Task: estimate the DFT-PBE result for demicheleite-(I) (BiSI) (remark: it relaxed far from the starting structure).
Answer: cell length a 8.871 Å, b lattice parameter 4.200 Å and c lattice constant 11.313 Å
Experiment gives BiSI (Pnma) a = 8.513, b = 4.176, c = 10.262 Å (powder X-ray diffraction, on the paper's own axes).

Q: What does RPBE give for body-centered cubic Ta?
A: The cell length a is 3.339 Å.
In the lab, it shows a = 3.306 Å (bcc, 293 K).

Q: What does r²SCAN+D3 give for Cd3As2 [I41/acd]?
A: The cell length a is 12.635 Å and the c lattice constant is 25.485 Å.
In experiments on it, a = 12.67, c = 25.48 Å (α, body-centered tetragonal, single crystal, X-ray Weissenberg photographs).

Task: estimate the optB88-vdW result for rhombohedral Sb2Te3 [R-3m].
Answer: cell length a 4.347 Å and c lattice constant 31.195 Å
Measurements on it find a = 4.264, c = 30.458 Å (tetradymite, 298 K).

Task: estimate the AM05 result for L21 Ni2HfAl.
Answer: cell length a 6.018 Å
Measurements on it find a = 6.08 Å.

Q: What does DFT-HSE06 give for YRh2 [Fd-3m]?
A: The cell length a is 7.475 Å.
In experiments on it, a = 7.459 Å (C15 Cu2Mg type).

Task: estimate the r²SCAN+D4 result for kotoite-type Ni3(BO3)2.
Answer: cell length a 4.457 Å, b lattice parameter 5.403 Å and c lattice constant 8.243 Å
When it is measured, a = 4.459, b = 5.396, c = 8.297 Å (diffraction, on the paper's own axes).

Task: estimate the LAK result for Heusler Ru2TiSn.
Answer: cell length a 6.332 Å

Q: What does DFT-r2SCAN give for MnP-type PdGe [Pnma]?
A: The cell length a is 5.764 Å, the b lattice parameter is 3.572 Å and the c lattice constant is 6.270 Å.
Experiment gives PdGe (Pnma) a = 5.782, b = 3.481, c = 6.259 Å (diffraction, on the paper's own axes).

Task: estimate the r²SCANh result for scheelite-type BaWO4 [I41/a].
Answer: cell length a 5.642 Å and c lattice constant 12.654 Å
Measurements on it find a = 5.604, c = 12.708 Å (X-ray powder diffraction).

Task: estimate the MS2 result for braunite (Mn7SiO12).
Answer: cell length a 9.424 Å and c lattice constant 18.604 Å
When Mn7SiO12 (I41/acd) is measured, a = 9.44, c = 18.76 Å (braunite).

Q: What does rev-vdW-DF2 give for vacancy-ordered double perovskite Rb2TeBr6?
A: The cell length a is 10.740 Å.
When it is measured, a = 10.713 Å (X-ray diffraction).

Q: What does AM05 give for defect stannite HgIn2Te4?
A: The cell length a is 6.225 Å and the c lattice constant is 12.720 Å.
In experiments on it, a = 6.186, c = 12.37 Å (defect stannite).

Q: What does revPBE give for In2Te3 [Imm2]?
A: The cell length a is 4.524 Å, the b lattice parameter is 13.696 Å and the c lattice constant is 6.602 Å.

Task: estimate the OFR2 result for Pd3P2S8 [P-3m1].
Answer: cell length a 6.902 Å and c lattice constant 7.286 Å
In the lab, it shows a = 6.836, c = 7.239 Å (trigonal, single crystal).

Q: What does HSEsol give for CaTaO2N [Pmc21]?
A: The cell length a is 7.730 Å, the b lattice parameter is 5.517 Å and the c lattice constant is 5.621 Å.

Q: What does DFT (LDA) give for D024 HfPd3 [P63/mmc]?
A: The cell length a is 5.537 Å and the c lattice constant is 9.083 Å.
In the lab, it shows a = 5.593, c = 9.193 Å (D0_24).

Task: estimate the PBE+D3 result for NbMn2 [P63/mmc].
Answer: cell length a 4.769 Å and c lattice constant 7.838 Å
Experimentally, it has a = 4.89, c = 7.997 Å (C14 Laves, MgZn2-type, 300 K, single crystal XRD).

Task: estimate the optB88-vdW result for monoclinic NiP2.
Answer: cell length a 6.507 Å, b lattice parameter 5.630 Å, c lattice constant 5.648 Å and lattice angle β 119.24 °
As measured, it has a = 6.374, b = 5.616, c = 5.629 Å (single crystal, 100 K, single-crystal X-ray diffraction, on the paper's own axes).

Q: What does vdW-DF-cx give for NaGe3P3 [Pmc21]?
A: The cell length a is 3.624 Å, the b lattice parameter is 8.369 Å and the c lattice constant is 10.326 Å.
As measured, it has a = 3.628, b = 8.407, c = 10.332 Å (93 K, diffraction, on the paper's own axes).

Q: What does vdW-DF2 give for BaCuSeF [P4/nmm]?
A: The cell length a is 4.393 Å and the c lattice constant is 9.381 Å.
In experiments on it, a = 4.239, c = 9.122 Å.

Q: What does optB88-vdW give for Zr5Pb3 [P63/mcm]?
A: The cell length a is 8.642 Å and the c lattice constant is 5.861 Å.
When Zr5Pb3 (P63/mcm) is measured, a = 8.53 Å (Mn5Si3 type).

Task: estimate the PBE+D3 result for Pt2B [P63/mmc].
Answer: cell length a 2.904 Å and c lattice constant 10.348 Å

Task: estimate the RPBE result for Re2O7 [P212121] (remark: it relaxed far from the starting structure).
Answer: cell length a 5.849 Å, b lattice parameter 13.772 Å and c lattice constant 17.740 Å
Measurements on it find a = 5.448, b = 12.508, c = 15.196 Å (diffraction, on the paper's own axes).